compound  symmetry  theory  V/N [A^3/atom]  measured
Nb₂O₅  No. 65  DFT-PBE  14  Nb2O5 (C2/c): volume 11.91 Å³/atom (diffraction)